DFT results

PW91 gives Cl$_{6}$K$_{2}$Sn (Fm$\bar{3}$m) (+2.4% uniaxial strain along [110], other dimensions held) an electron effective mass of 0.55 m0.

HSE06 predicts that InGaN2 (P3m1) has a computed band gap of 1.26 eV. In experiments on In0.5Ga0.5N (alloy, wurtzite, P63mc), the band gap is 1.75 eV (film, 295 K, optical absorption).

GFN1-xTB (tight binding) predicts that SnGe2 (I4/mmm) has a bulk modulus B of 140 GPa.

LDA gives B$_{8}$CrW$_{3}$ (P3m1) a DOS within ~0.4 eV of E$_{F}$ of 0.335 states/eV per atom.

PBEsol gives F$_{6}$MnNaV (P4$_{2}$nm) (+1% biaxial strain in the (001) plane) a DOS within ~0.4 eV of E$_{F}$ of 0.460 states/eV per atom, a spin polarization around the Fermi energy of 100 %, a maximum atom-resolved spin moment of 4.421 Bohr magnetons, a strain energy per atom of 0.607 meV/atom and an average in-plane normal stress (+ tensile, − compressive) of 1.055 GPa.

PBEsol predicts that chalcopyrite CuInSe$_{2}$ (I$\bar{4}$2d) (+2.4% uniaxial strain along [110]) has an a-axis lattice constant of 5.836 Å, a c of 11.42 Å, a ρ of 5.743 g cm⁻³, a mean nearest-neighbour distance of 2.455 Å, a minimum first-shell coordination distance d$_{min}$ of In of 2.620 Å and a maximum first-shell In–neighbour separation r$_{max}$ of 2.630 Å. Measurements on unstrained CuInSe2 (chalcopyrite, I-42d) find a = 5.782, c = 11.564 Å and a density of 5.77 g/cm³.

LDA predicts that Hg$_{3}$Sb$_{4}$Sc$_{2}$ (P$\bar{4}$3m) (at 1 GPa) has a volume per atom of 29.6 Å^3/atom.

SevenNet-0 (machine-learned potential) gives α-GeTe (R3m) (-1.5% biaxial strain in the (11-20) plane, other dimensions held) (remark: without LO-TO splitting) a top zone-centre optical mode of 120 cm⁻¹. Experiment gives unstrained GeTe (rhombohedral, R3m) a highest zone-centre phonon of 123 cm⁻¹ (A1 mode, Raman).

HSE06@PBE gives Cs$_{3}$I$_{9}$Sb$_{2}$ (P$\bar{3}$m1) (+1.6% biaxial strain in the (0001) plane) a computed min. direct gap of 2.032 eV.

PET-OMat-S (machine-learned potential) gives Ru$_{3}$Si$_{3}$VZr$_{2}$ (Amm2) (remark: without LO-TO splitting) a top zone-centre optical mode of 418 cm⁻¹.

revPBE gives TiNbC2 (R-3m) (remark: doubtful: it includes the strain energy of another functional's geometry) a formation energy per atom of -0.77 eV per atom.

PBE predicts that GeO$_{6}$TiZn$_{2}$ (R3) has a volume per atom of 10.5 Å^3/atom.